Calculated properties

rock-salt InN (Fm-3m) by optB88-vdW (remark: without LO-TO splitting) → highest phonon wavenumber at q = 0 (without LO–TO splitting) 242 1/cm; vs observed: InN (F-43m): highest zone-centre phonon = 457 cm⁻¹ (film, Raman scattering)
germanium(IV) oxide (R32, no. 155) by PET-OMAD-S (machine-learned potential) (remark: without LO-TO splitting) → highest phonon wavenumber at q = 0 (without LO–TO splitting) 951 1/cm; vs observed: GeO2 (rutile, P42/mnm): highest zone-centre phonon = 870 cm⁻¹ (single crystal, nonpolarized backscattering Raman)
RbAgF₃ (Pm3̄m, no. 221), +0.5% uniaxial strain parallel to [111] by r²SCAN (remark: without LO-TO splitting) → highest phonon wavenumber at q = 0 (without LO–TO splitting) 440 1/cm; vs observed: unstrained RbAgF3 (tetragonal distorted perovskite, I4/mcm): highest zone-centre phonon = 477 cm⁻¹ (powder, 300 K, Raman)
FeRu (P4/mmm, no. 123) by PBE (remark: doubtful; without LO-TO splitting) → highest phonon wavenumber at q = 0 (without LO–TO splitting) 155 1/cm
InGa₂AlSb₄ (R3m, no. 160) by MACE-MPA-0 (machine-learned potential) (remark: without LO-TO splitting) → highest phonon wavenumber at q = 0 (without LO–TO splitting) 280 1/cm
ScAlSi₂O₇ (C2, no. 5) by r²SCAN (remark: without LO-TO splitting) → highest phonon wavenumber at q = 0 (without LO–TO splitting) 1103 1/cm
B₂NP (P3̄m1, no. 164) by rev-vdW-DF2 (remark: without LO-TO splitting) → highest phonon wavenumber at q = 0 (without LO–TO splitting) 729 1/cm
Cd₂SSe (P3m1, no. 156) by PBE+D3(BJ) (remark: without LO-TO splitting) → highest phonon wavenumber at q = 0 (without LO–TO splitting) 262 1/cm
Li4AsH (I41/a) by PET-MAD-S 1.6 (machine-learned potential) (remark: without LO-TO splitting) → highest phonon wavenumber at q = 0 (without LO–TO splitting) 940 1/cm
rubidium tantalate (Amm2, no. 38) by r²SCAN (remark: without LO-TO splitting) → highest phonon wavenumber at q = 0 (without LO–TO splitting) 541 1/cm
CdHgZn2S4 (P3m1), +1% biaxial strain in the (10-10) plane by Stillinger-Weber (force field) (remark: without LO-TO splitting) → highest phonon wavenumber at q = 0 (without LO–TO splitting) 442 1/cm
cubic perovskite TlGeI₃ by PET-OMat-S (machine-learned potential) (remark: without LO-TO splitting) → highest phonon wavenumber at q = 0 (without LO–TO splitting) 59 1/cm
Cr3Ge2 (P-6m2) by PBEsol (remark: without LO-TO splitting) → highest phonon wavenumber at q = 0 (without LO–TO splitting) 386 1/cm
zinc-blende cadmium(II) telluride by PW91 (remark: without LO-TO splitting) → highest phonon wavenumber at q = 0 (without LO–TO splitting) 134 1/cm; vs observed: highest zone-centre phonon = 141 cm⁻¹ (Raman scattering)
iron monoselenide, atomically thin sheet, both in-plane lattice constants changed by +1.6% by PET-OMat-S (machine-learned potential) (remark: without LO-TO splitting) → highest phonon wavenumber at q = 0 (without LO–TO splitting) 299 1/cm
YPb₃ (Pm3̄m, no. 221) by r²SCAN (remark: without LO-TO splitting) → highest phonon wavenumber at q = 0 (without LO–TO splitting) 119 1/cm
Cd₂InO (Cmcm, no. 63) by MACE-MPA-0 (machine-learned potential) (remark: without LO-TO splitting) → highest phonon wavenumber at q = 0 (without LO–TO splitting) 296 1/cm
Cu₂PtNi (R3m, no. 160) by EAM (force field) (remark: without LO-TO splitting) → highest phonon wavenumber at q = 0 (without LO–TO splitting) 277 1/cm
ruthenium diboride (Pmmn, no. 59), +1.6% isotropic strain within the (001) plane by MACE-MPA-0 (machine-learned potential) (remark: without LO-TO splitting) → highest phonon wavenumber at q = 0 (without LO–TO splitting) 629 1/cm
Ba₂HgH₆ (I4/mmm, no. 139) by PET-OMAD-S (machine-learned potential) (remark: without LO-TO splitting) → highest phonon wavenumber at q = 0 (without LO–TO splitting) 1395 1/cm
LiC (Immm, no. 71), -1.5% isotropic strain within the (100) plane by PBE (remark: without LO-TO splitting) → highest phonon wavenumber at q = 0 (without LO–TO splitting) 1895 1/cm; vs observed: unstrained LiC (Immm): highest zone-centre phonon = 1872 cm⁻¹ (powder, Raman at room temperature)
Ga₄AlP₂As₃ (I4̄m2, no. 119) by PET-OMat-S (machine-learned potential) (remark: without LO-TO splitting) → highest phonon wavenumber at q = 0 (without LO–TO splitting) 382 1/cm
Pb9Si (R3m) by PET-OMAD-S (machine-learned potential) (remark: without LO-TO splitting) → highest phonon wavenumber at q = 0 (without LO–TO splitting) 254 1/cm
zinc-blende SiGe, +1.5% isotropic strain within the (001) plane by PBEsol (remark: without LO-TO splitting) → highest phonon wavenumber at q = 0 (without LO–TO splitting) 400 1/cm; vs observed: Si0.5Ge0.5 (diamond-type random alloy, Fd-3m): highest zone-centre phonon = 490 cm⁻¹ (film, 300 K, Raman scattering)
YScGaN₃ (P3m1, no. 156) by r²SCAN (remark: without LO-TO splitting) → highest phonon wavenumber at q = 0 (without LO–TO splitting) 631 1/cm
TiSi₇C₈ (P3m1, no. 156) by LDA (remark: without LO-TO splitting) → highest phonon wavenumber at q = 0 (without LO–TO splitting) 928 1/cm
GaAl₃N₄ (P3m1, no. 156), -0.8% uniaxial strain parallel to [0001] by PET-MAD-S 1.6+D3(BJ) (machine-learned potential) (remark: without LO-TO splitting) → highest phonon wavenumber at q = 0 (without LO–TO splitting) 829 1/cm
NbZn2 (Fd-3m) by r2SCAN+SOC (remark: without LO-TO splitting) → highest phonon wavenumber at q = 0 (without LO–TO splitting) 329 1/cm
4H-germanium (P6₃/mmc, no. 194), -1% isotropic strain within the (0001) plane by PET-OMAD-S (machine-learned potential) (remark: without LO-TO splitting) → highest phonon wavenumber at q = 0 (without LO–TO splitting) 290 1/cm; vs observed: unstrained Ge (diamond, Fd-3m): highest zone-centre phonon = 300.7 cm⁻¹ (single crystal, 298 K, Raman scattering)
NaLi₃H₈N₄ (C2, no. 5) by PBEsol (remark: without LO-TO splitting) → highest phonon wavenumber at q = 0 (without LO–TO splitting) 3395 1/cm
HfZrGe2O8 (Cm) by SevenNet-l3i5 (machine-learned potential) (remark: without LO-TO splitting) → highest phonon wavenumber at q = 0 (without LO–TO splitting) 840 1/cm
SbVC₂, atomically thin sheet, both in-plane lattice constants changed by -1.2% by PET-MAD-S 1.6 (machine-learned potential) (remark: without LO-TO splitting) → highest phonon wavenumber at q = 0 (without LO–TO splitting) 740 1/cm